Calculations on the copper cobalt manganese oxide Cu2CoMnO4 [I-4m2, #119] ((001) in-plane biaxial strain of +1%) with PBEsol yield a cell length a of 4.099 Å, a lattice parameter c of 8.972 Å, a density ρ of 6.720 g/cm³, a mean nearest-neighbour (NN) spacing of 1.977 Å, a minimum first-shell distance around Co of 1.931 Å and a maximum first-shell bond length around cobalt of 2.069 Å.
With PBE+U, we obtain for Cd$_3$Ni$_7$Sr$_2$O$_{14}$ [C2/m] a cell length a of 11.71 Å, a b of 5.786 Å, a lattice parameter c of 9.404 Å and a conventional unit cell angle β of 91.90 deg.
Calculations on Ir$_2$MoZrSi$_2$ [Pmc2$_1$] (at 2 gigapascals) with r2SCAN yield a cell length a of 3.842 Å, a b of 7.260 Å, a lattice parameter c of 6.424 Å, a density ρ of 11.63 g/cm³, a mean nearest-neighbour (NN) spacing of 2.479 Å and a minimum first-shell distance around Zr of 2.724 Å.
Calculations on ilmenite cadmium metastannate [R$\bar{3}$] (uniaxial strain ∥ [0001]: +2.4%) with PBEsol yield a cell length a of 5.462 Å, a lattice parameter c of 15.35 Å, a density ρ of 7.010 g/cm³, a mean nearest-neighbour (NN) spacing of 2.098 Å, a minimum first-shell distance around O of 2.063 Å and a maximum first-shell bond length around oxygen of 2.238 Å. Experimentally, unstrained CdSnO3 (ilmenite, R-3) has a = 5.454, c = 14.968 Å. Experimentally, unstrained CdSnO3 (perovskite type, Pnma) has a density of 7.615 g/cm³ (X-ray cell volume).
Calculations on CrNbO$_4$ (chromium niobate) [Cmmm] with PBE yield a cell length a of 6.514 Å, a b of 6.630 Å, a lattice parameter c of 3.056 Å, a density ρ of 5.257 g/cm³, a mean nearest-neighbour (NN) spacing of 1.993 Å and a minimum first-shell distance around Nb of 1.986 Å.
Calculations on ZnBe$_3$O$_4$ [Amm2] (uniaxial strain ∥ [010]: +1.5%) with PBE yield a cell length a of 2.791 Å, a b of 6.896 Å, a lattice parameter c of 7.249 Å, a density ρ of 3.723 g/cm³, a mean nearest-neighbour (NN) spacing of 1.670 Å and a minimum first-shell distance around Zn of 1.901 Å.
Calculations on PdPtRb$_4$F$_{12}$ [R$\bar{3}$m] with PBE yield a cell length a of 6.240 Å, a lattice parameter c of 30.57 Å, a density ρ of 4.210 g/cm³, a mean nearest-neighbour (NN) spacing of 2.218 Å, a minimum first-shell distance around F of 1.949 Å and a maximum first-shell bond length around fluorine of 1.968 Å.
Calculations on Al$_3$InNAs$_3$ [Cm] (biaxial ε$_∥$ = +1%, (001) plane) with PBEsol yield a cell length a of 7.856 Å, a b of 7.797 Å, a lattice parameter c of 6.533 Å, a density ρ of 4.454 g/cm³, a mean nearest-neighbour (NN) spacing of 2.170 Å and a minimum first-shell distance around As of 2.438 Å.
With PBE, we obtain for Fe$_2$NiC$_2$ [Pnnm] a cell length a of 8.041 Å, a b of 8.161 Å and a lattice parameter c of 2.682 Å.
With PBEsol, we obtain for MoW$_2$Ta$_2$N$_5$ [P3m1] (biaxial ε$_∥$ = +0.8%, (0001) plane) a cell length a of 2.908 Å, a lattice parameter c of 14.21 Å, a density ρ of 14.29 g/cm³, a mean nearest-neighbour (NN) spacing of 2.186 Å, a minimum first-shell distance around W of 2.159 Å and a maximum first-shell bond length around tungsten of 2.205 Å.
With PBE, we obtain for Fe$_2$CaS$_4$ [I4$_1$/amd] a cell length a of 6.805 Å, a lattice parameter c of 11.19 Å, a density ρ of 3.590 g/cm³, a mean nearest-neighbour (NN) spacing of 2.379 Å, a minimum first-shell distance around S of 2.339 Å and a maximum first-shell bond length around sulfur of 2.355 Å.
Calculations on Ti5Al2C3 [R-3m] (-1% biaxial strain in the (0001) plane) with PBE yield a cell length a of 3.044 Å, a lattice parameter c of 48.83 Å, a density ρ of 4.188 g/cm³, a mean nearest-neighbour (NN) spacing of 2.253 Å, a minimum first-shell distance around Al of 2.888 Å and a maximum first-shell bond length around aluminum of 3.044 Å. In the lab, unstrained Ti5Al2C3 (R-3m) shows a = 3.064, c = 48.23 Å (powder, X-ray diffraction).
Calculations on ordered In$_{1.5}$Al$_{0.5}$O$_3$ [R3] with r2SCAN yield a cell length a of 5.334 Å, a lattice parameter c of 14.08 Å, a density ρ of 6.711 g/cm³, a mean nearest-neighbour (NN) spacing of 1.994 Å, a minimum first-shell distance around In of 2.108 Å and a maximum first-shell bond length around indium of 2.277 Å.
With PBE, we obtain for Bi$_2$SnTe$_4$ [I$\bar{4}$m2] a cell length a of 6.322 Å, a lattice parameter c of 12.57 Å, a density ρ of 6.918 g/cm³, a mean nearest-neighbour (NN) spacing of 3.145 Å, a minimum first-shell distance around Bi of 3.140 Å and a maximum first-shell bond length around bismuth of 3.161 Å. As measured, Bi2SnTe4 (trigonal, R-3m) has a density of 7.49 g/cm³ (calculated from lattice parameters).
Calculations on TaVO5 [I4mm] (at 6 GPa) with PBEsol yield a cell length a of 5.068 Å, a lattice parameter c of 8.891 Å, a density ρ of 4.536 g/cm³, a mean nearest-neighbour (NN) spacing of 1.775 Å, a minimum first-shell distance around Ta of 1.850 Å and a maximum first-shell bond length around tantalum of 1.907 Å.
With rev-vdW-DF2, we obtain for PbBrI [R3m] a cell length a of 4.496 Å, a lattice parameter c of 20.07 Å, a density ρ of 5.871 g/cm³, a mean nearest-neighbour (NN) spacing of 3.125 Å, a minimum first-shell distance around Br of 3.069 Å and a maximum first-shell bond length around bromine of 3.069 Å.
With r2SCAN+D3(BJ), we obtain for Bi$_2$Sb$_4$Te$_9$ [P$\bar{3}$m1] (biaxial ε$_∥$ = -3%, (0001) plane) a cell length a of 4.186 Å, a lattice parameter c of 32.15 Å, a density ρ of 6.991 g/cm³, a mean nearest-neighbour (NN) spacing of 3.026 Å, a minimum first-shell distance around Te of 2.975 Å and a maximum first-shell bond length around tellurium of 3.218 Å.
Calculations on ordered Mg$_{0.5}$Zn$_{0.5}$O [P3m1] (P3m1 ordering, 50% unlike pairs) with PBE yield a cell length a of 3.301 Å, a lattice parameter c of 10.39 Å, a density ρ of 4.122 g/cm³ and a mean nearest-neighbour (NN) spacing of 1.996 Å.
With PBEsol, we obtain for KY2CuS4 [Cmcm] (-0.5% biaxial strain in the (001) plane) a cell length a of 3.880 Å, a b of 13.26 Å, a lattice parameter c of 13.56 Å, a density ρ of 3.893 g/cm³, a mean nearest-neighbour (NN) spacing of 2.549 Å and a minimum first-shell distance around K of 3.046 Å. In the lab, KY2CuS4 (Cmcm) shows a = 3.947, b = 13.345, c = 13.668 Å (153 K, X-ray diffraction, on the paper's own axes).
Calculations on PNbS$_4$ [I$\bar{4}$] (biaxial ε$_∥$ = +1%, (001) plane) with PBEsol yield a cell length a of 5.644 Å, a lattice parameter c of 9.361 Å, a density ρ of 2.808 g/cm³, a mean nearest-neighbour (NN) spacing of 2.164 Å, a minimum first-shell distance around P of 2.135 Å and a maximum first-shell bond length around phosphorus of 2.135 Å.
Calculations on chalcopyrite CuInSe2 [I-42d] (+1.5% biaxial strain in the (001) plane) with PBEsol yield a cell length a of 5.854 Å, a lattice parameter c of 11.37 Å, a density ρ of 5.732 g/cm³, a mean nearest-neighbour (NN) spacing of 2.460 Å, a minimum first-shell distance around Se of 2.404 Å and a maximum first-shell bond length around selenium of 2.627 Å. Measurements on unstrained CuInSe2 (chalcopyrite, I-42d) find a = 5.782, c = 11.564 Å and a density of 5.77 g/cm³.
With rev-vdW-DF2, we obtain for CrSSe [P3m1] a cell length a of 3.391 Å, a lattice parameter c of 22.00 Å, a density ρ of 4.942 g/cm³, a mean nearest-neighbour (NN) spacing of 2.395 Å, a minimum first-shell distance around Cr of 2.318 Å and a maximum first-shell bond length around chromium of 2.504 Å.
Calculations on SbBr3 [C2/m] (-0.8% uniaxial strain along [100]) with PBE+D3(BJ) yield a cell length a of 6.923 Å, a b of 12.13 Å, a lattice parameter c of 6.809 Å, a density ρ of 4.453 g/cm³, a mean nearest-neighbour (NN) spacing of 2.823 Å and a minimum first-shell distance around Sb of 2.820 Å. Measurements on unstrained SbBr3 (phase not stated) find a density of 4.35 g/cm³ (298 K).
Calculations on a free-standing 2D crystal of FeAlP2S6 with PBEsol yield a cell length a of 5.848 Å, a mean nearest-neighbour (NN) spacing of 2.136 Å and a vertical height h between the lowest and highest atoms of 3.015 Å.